Simulation summary

crystal & space group & experiment & method & remark & result \\
\hline
SrGa$_{2}$S$_{4}$ & Fddd, #70 & a = 12.222, b = 20.501, c = 20.843 Å (orthorhombic layered, single crystal, 293 K, Fddd setting, single-crystal XRD, on the paper's own axes) & HSEsol & - & lattice parameter along the a axis 12.134 angstrom; unit-cell edge length b 20.369 angstrom; lattice constant c 20.769 angstrom \\
La$_{3}$Si$_{2}$ & P4/mbm, #127 & - & r2SCAN0 & - & atomic volume 29 Å3/atom \\
K$_{3}$Cr$_{2}$P$_{3}$S$_{12}$ & P2$_{1}$/c, #14 & - & PBEsol & - & ΔH$_{f}$ -0.7 eV/atom \\
Mo$_{3}$Sb$_{7}$ & Im$\bar{3}$m, #229 & - & BEEF-vdW & - & spin moment at the Mo site 0.00 Bohr magnetons \\
santarosaite (CuB2O4) & - & - & HSE06 & - & spin moment at the Cu site 0.77 Bohr magnetons \\
ZrO$_{2}$ & P4$_{2}$/nmc, #137 & volume = 11.13 Å³/atom (diffraction) & r2SCAN+D3 & - & atomic volume 11 Å3/atom \\
BaB6 & Pm-3m & volume = 11.11 Å³/atom (diffraction) & r2SCAN-L & - & atomic volume 11 Å3/atom \\
1T-VSe$_{2}$ & P$\bar{3}$m1, #164 & - & SCAN & without LO-TO splitting & highest optical phonon frequency at Γ 314 cm-1 \\
GdCd$_{4}$O(BO$_{3}$)$_{3}$ & Cm, #8 & - & PBE & - & spin moment at the Gd site 6.78 Bohr magnetons \\
1T-ZrS2 & P-3m1 & refractive index = 3.14 (in the basal plane) & RPBE & it relaxed far from the starting structure; of the electrons alone, at long wavelengths & index of refraction 2.52; birefringence Δn 1.26 \\
CsBi$_{4}$Te$_{6}$ & C2/m, #12 & volume = 36.49 Å³/atom (293 K, diffraction) & PBEsol & - & atomic volume 36 Å3/atom \\
ThO$_{2}$ & Fm$\bar{3}$m, #225 & bulk modulus = 193 GPa (single crystal, 298 K, from ultrasonic single-crystal constants) & BLYP & - & B$_{0}$ 176 GPa \\